C₇H₆ClNO₅ (space group P-1, no. 2)
functional: r2SCAN+rVV10
field gradient Vzz (N): -2.56 ×10²¹ V/m²
field gradient's asymmetry (N): 0.07
quadrupole coupling size (N): 1.27 MHz
highest NQR line (N): 0.970 MHz
field gradient Vzz (Cl): 36.9 ×10²¹ V/m²
field gradient's asymmetry (Cl): 0.16

Am1 O8 Rb1 W2 (space group C2/c, no. 15)
functional: r2SCAN meta-GGA
sizes of spin moments (with spin-orbit coupling, Am): 5.24 μB

Br8 Pb1 Tl6 (space group R-3, no. 148)
functional: r2SCAN+rVV10
nearest neighbours (Pb–Br): 3.01 Å
nearest neighbours (Tl–Br): 3.24 Å

Ag1 Cl8 Cu2 Zr1 (space group P-1, no. 2)
functional: r2SCAN+rVV10
energy above hull: 22 meV/atom
cohesive energy: 3.63 eV/atom
density: 3.60 g/cm³

Ge1 Mo1 O5 Sr1 (space group C2/c, no. 15)
functional: r2SCAN+U
electrons per atom (filled shells, O 2p): 5.0
band centre from the valence band top (filled shells, O 2p): -4.16 eV

Al1 Ba2 Ga3 (space group Fmmm, no. 69)
functional: r2SCAN meta-GGA
absorption of a small sphere in water (400 to 700 nm): 15 μm²/μm³
absorption of a small sphere in water (700 to 1350 nm): 7.1 μm²/μm³

As2 Hg1 (space group C2/m, no. 12)
functional: r2SCAN+rVV10
mean Bader charge (Hg): 0.09 e
mean Bader charge (As): -0.05 e

Cd1 Na1 Sb1 (space group Pnma, no. 62)
functional: r2SCAN+rVV10
shear modulus: 17.3 GPa
Young's modulus: 45.0 GPa
Poisson ratio: 0.30
density: 5.39 g/cm³
hydrostatic bulk modulus: 37.2 GPa
universal anisotropy index: 0.77

Ba1 H2 I1 (space group Amm2, no. 38)
functional: r2SCAN+rVV10
formation energy: -1.1 eV/atom

SiTe (silicon monotelluride) (space group Cmc2₁, no. 36)
functional: r2SCAN+rVV10
gap slope with pressure: 47.2 meV/GPa
calculated gap slope with log volume: -1.08 eV
calculated least direct gap slope with log volume: -1.80 eV
hydrostatic bulk modulus: 22.9 GPa

La2 Mn1 P4 Pd3 (space group P-4m2, no. 115)
functional: r2SCAN meta-GGA
volume: 18 Å³/atom

Fe1 Ga2 Rh5 (space group I4/mmm, no. 139)
functional: r2SCAN meta-GGA
absorption of a small sphere in water (400 to 700 nm): 11 μm²/μm³
absorption of a small sphere in water (700 to 1350 nm): 3.0 μm²/μm³

Rb2LiScF6 (space group Fm-3m)
functional: r2SCAN meta-GGA
volume: 14 Å³/atom

Cu5 In1 (space group P-62m, no. 189)
functional: r2SCAN meta-GGA
shear modulus: 36.9 GPa
Young's modulus: 101 GPa
Poisson ratio: 0.37
density: 9.19 g/cm³
hydrostatic bulk modulus: 135 GPa
universal anisotropy index: 0.64

Pd1 Sn1 Y1 (space group P-62m, no. 189)
functional: r2SCAN meta-GGA
electrons per atom (filled shells, Y 4d): 2.1
band centre from the Fermi level (filled shells, Y 4d): -2.18 eV
electrons per atom (filled shells, Pd 4d): 9.3
band centre from the Fermi level (filled shells, Pd 4d): -3.00 eV
electrons per atom (filled shells, Sn 5s): 1.3
band centre from the Fermi level (filled shells, Sn 5s): -7.77 eV

Al2 Cu1 Fe1 Pt2 Ti2 (space group P-4m2, no. 115)
functional: r2SCAN meta-GGA
bulk modulus: 178 GPa

Cl4 In1 K1 Rb2 (space group P2/m, no. 10)
functional: HSE06 hybrid DFT
calculated band gap: 4.1 eV

Pd1 Pt4 Sn3 Sr2 (space group P-4m2, no. 115)
functional: r2SCAN meta-GGA
permittivity at 633 nm (ε1): -6.4
permittivity at 633 nm (ε2): 14

Ca1 Pd6 Sc1 (space group P4/mmm, no. 123)
functional: r2SCAN meta-GGA
plasma frequency: 4.20 eV
rms Fermi velocity: 3.76 ×10⁵ m/s
resistivity times mean free path: 13.0 ×10⁻¹⁶ Ω m²
lowest plasma frequency: 4.16 eV
highest plasma frequency: 4.22 eV
resistivity times mean free path along best axis: 12.9 ×10⁻¹⁶ Ω m²

F1 In1 Nb4 O5 (space group P4/mmm, no. 123)
functional: r2SCAN meta-GGA
plasma frequency: 2.54 eV
rms Fermi velocity: 4.32 ×10⁵ m/s
resistivity times mean free path: 36.0 ×10⁻¹⁶ Ω m²
lowest plasma frequency: 0.77 eV
highest plasma frequency: 3.06 eV
resistivity times mean free path along best axis: 25.1 ×10⁻¹⁶ Ω m²

TiCu2 (space group I4/mmm)
functional: r2SCAN meta-GGA
interband ε2 (0.5 eV): 16
interband ε2 (0.75 eV): 31
interband ε2 (1 eV): 35
interband ε2 (1.25 eV): 32
interband ε2 (1.5 eV): 27
interband ε2 (2 eV): 21

NiV(BO3)2 (space group P-1)
functional: HSE06 hybrid DFT
calculated least direct gap: 2.86 eV

double perovskite Ca₂CrReO₆
functional: r2SCAN+U
states at the Fermi level per eV per atom of its element (Ca 3d): 0.015
states at the Fermi level per eV per atom of its element (Cr 3d): 0.030
states at the Fermi level per eV per atom of its element (Re 5d): 0.74
states at the Fermi level per eV per atom of its element (O 2p): 0.081

Fe4 Ge1 (space group P-1, no. 2)
functional: r2SCAN+SOC
magnetic anisotropy constant: 0.65 MJ/m³
magnetic anisotropy energy: 0.062 meV per magnetic atom
magnetic anisotropy field: 0.82 T
magnetic hardness parameter: 0.46
bound on the energy product: 766 kJ/m³
spin magnetisation: 1.99 T

Al1 Pt3 Si4 Y2 (space group P-4m2, no. 115)
functional: r2SCAN meta-GGA
reflectance (450 nm): 45 %
reflectance (550 nm): 44 %
reflectance (633 nm): 46 %
reflectance (650 nm): 46 %

Mn1 O6 Te1 Zn2 (space group C2/c, no. 15)
functional: r2SCAN+U
net magnetic moment: 0.0 μB/atom

Cl5 Fe1 Ga1 (space group C2/c, no. 15)
functional: r2SCAN+U+rVV10
net magnetic moment: 0.0 μB/atom

CoSb₂O₆ (cobalt antimonate) (space group P321, no. 150)
functional: HSE06 hybrid DFT
calculated least direct gap: 1.08 eV
calculated band gap with spin-orbit coupling: 1.00 eV
experiment: CoSb2O6 (P42/mnm): optical gap = 1.82 eV (powder, UV-visible spectroscopy)

Ag1 Pd3 (space group Pm-3m, no. 221)
functional: r2SCAN meta-GGA
plasma frequency: 6.09 eV
rms Fermi velocity: 4.89 ×10⁵ m/s
resistivity times mean free path: 8.00 ×10⁻¹⁶ Ω m²
spin polarisation of current: 4 %

In1 Mg1 Y2 (space group P4/mmm, no. 123)
functional: r2SCAN meta-GGA
reflectance (450 nm): 52 %
reflectance (550 nm): 55 %
reflectance (633 nm): 58 %
reflectance (650 nm): 58 %

CsKHfO3 (space group Cmcm)
functional: HSE06 hybrid DFT
calculated band gap: 5.1 eV

Hf4CuAlN2 (space group P-6m2)
functional: r2SCAN meta-GGA
states at the Fermi level per eV per atom of its element (Hf 5d): 0.55
states at the Fermi level per eV per atom of its element (Cu 3d): 0.12
states at the Fermi level per eV per atom of its element (Al 3p): 0.11
states at the Fermi level per eV per atom of its element (N 2p): 0.083